Calculated properties

Formula  Space group  Case  Functional  Remark  Result  measured
β-silicon nitride  #176  -  BEEF-vdW  -  atomic volume 10.6 A^3/atom  volume = 10.39 Å³/atom (200 K, diffraction)
BaMg4O5  C2/m  -  r2SCAN+D4  -  CBM effective mass 1.40 mₑ  -
AgIn4LaS8  #160  -  DFT-r2SCAN  -  formation energy -0.98 eV per atom  -
CoO6Pt3  #65  P = 4 GPa  DFT-r2SCAN  not the ground state  lowest ω_opt(Γ) (< 0 if imaginary) 114.2 cm⁻¹  -
CInTiV  #164  -  DFT-PBEsol  -  bulk resistivity at room temperature 32.0 uOhm cm  -
Ag2AuTe4TiTl  #111  -  mBEEF  -  atomic volume 32.7 A^3/atom  -
beryllium selenide  #136  -  SCAN  -  atomic volume 17.9 A^3/atom  -
Al2AsIn2Sb3  #25  -  DFT-PBEsol  -  bulk modulus 51 GPa  -
InNZr2 MAX phase  -  biaxial ε_∥ = +0.75%, (0001) plane  r2SCAN+SOC  -  electronic density of states near the Fermi level (within about 0.2 eV) 0.411 states/eV per atom; strain energy 1.465 meV/atom; avg. in-plane stress (+ = tension) 1.791 GPa  -
AuNiTi2  #99  biaxial ε_∥ = +1.2%, (100) plane  DFT-r2SCAN  -  electronic density of states near the Fermi level (within about 0.2 eV) 0.698 states/eV per atom; average Fermi velocity 3.071 10⁵ m/s; strain energy 2.489 meV/atom; avg. in-plane stress (+ = tension) 2.157 GPa  -
AlLaZn3  #107  -  DFT-r2SCAN  -  phonon contribution to the basal-plane electrical resistivity at room temperature 18.43 uOhm cm; c-axis electron-phonon resistivity at room temperature 18.61 uOhm cm; λ_e-ph 0.422; electron mean free path λ (300 K) 7.810 nm  -
BCCs  #194  -  DFT-PBEsol  -  lowest ω_opt(Γ) (< 0 if imaginary) 49.82 cm⁻¹; reflectance at 589 nm 30.30 %; imaginary part of the refractive index at 589 nm 1.123; imaginary part of the refractive index at 193 nm 0.798  -
CaZrO3  R-3c  on the lattice of SrZrO3  DFT-PBEsol  -  lowest ω_opt(Γ) (< 0 if imaginary) -130.2 cm⁻¹; average high-frequency dielectric constant 4.675; n_avg (long-wavelength limit, mean over directions) 2.162; refractive index difference n_e − n_o -0.046  unstrained CaZrO3 (orthorhombic perovskite, Pnma): refractive index = 2.05 (at 589 nm, least principal value)
dehydroxylated pyrophyllite (Al2Si4O11)  P-1  +2.25% biaxial strain in the (001) plane  rVV10  -  strain energy 12.09 meV/atom; avg. in-plane stress (+ = tension) 6.710 GPa  -
AlBaSn  #187  -  DFT-HSE06  -  calculated band gap 0.00 eV  -
hexagonal FeGe  P6/mmm  -  vdW-DF-cx  -  electronic density of states near the Fermi level (within about 0.2 eV) 0.806 states/eV per atom; spin polarization near E_F -53.12 %; maximum spin magnetic moment on a single atom 1.364 μB  ordered moment = 1.5 μB (B35-type hexagonal kagome (CoSn type), single crystal, for Fe, neutron scattering)
As6B7N  #146  -  DFT-PBEsol  -  static dielectric constant κ 10.4  -
Cd4STe3  #121  -  PBEsol+D3  -  formation energy -0.36 eV per atom  -
lanthanum arsenate  #88  -  MACE-MPA-0+D3(BJ) (machine-learned potential)  -  atomic volume 13.4 A^3/atom  -
CsI2Li  #129  -3% strain applied along the [001] axis  DFT-r2SCAN  -  static dielectric constant κ 7.8  -
BaYF5  P4/mmm  -1.5% biaxial strain in the (001) plane  DFT-r2SCAN  -  relative change in the (001) interplanar spacing 1.337 %  -
AlNi2Y2  #71  -  PBEsol+DMFT  -  maximum dynamically screened moment of a d shell in the paramagnetic state 0.051 μB; instantaneous d-shell moment (maximum over sites) 1.002 μB; quasiparticle mass enhancement 1.139  -
Heusler AlCu2Ti  -  +1.6% (001) biaxial strain, out-of-plane dimension fixed  DFT-PBEsol  -  lowest ω_opt(Γ) (< 0 if imaginary) 132.5 cm⁻¹  -
Cl6In2RbY  #146  -  DFT-PBEsol  -  a-axis lattice constant 7.724 Å; unit cell dimension c 19.43 Å; volumetric mass density 3.060 g/cm³; mean nearest-neighbor separation 2.772 Å  -
CrH6Mg  #148  -  DFT-PBEsol  -  electronic density of states near the Fermi level (within about 0.2 eV) 0.117 states/eV per atom; spin polarization near E_F -14.05 %  -
Fe5Ru  #12  -  MACE-MPA-0 (machine-learned potential)  -  lowest ω_opt(Γ) (< 0 if imaginary) 131.3 cm⁻¹  -
C2Ta2Ti  #71  -  BEEF-vdW  -  atomic volume 12.8 A^3/atom  -
CuRhTe4  #10  +0.8% strain applied along the [100] axis  DFT-PBEsol  without LO-TO splitting  highest Γ-point phonon frequency 215 cm⁻¹  -
NiPt  #166  biaxial ε_∥ = +1%, (11-20) plane  DFT (LDA)  -  atomic volume 12.9 A^3/atom  -
C4Si2Ta3Ti3  #156  -  DFT-r2SCAN  -  calculated band gap 0.00 eV  -
AlSiTe  #166  -  rev-vdW-DF2  -  hole effective mass m_h* harmonically averaged over directions 0.298 mₑ; polycrystalline shear modulus in the Voigt-Reuss-Hill approximation 21.99 GPa; VRH Young's modulus 53.97 GPa; elastic tensor component C11 94.67 GPa; elastic tensor component C12 24.96 GPa  -
NbRb3SeTe3  #160  biaxial ε_∥ = +2.4%, (0001) plane  B1WC  -  calculated minimum direct band gap 2.127 eV  -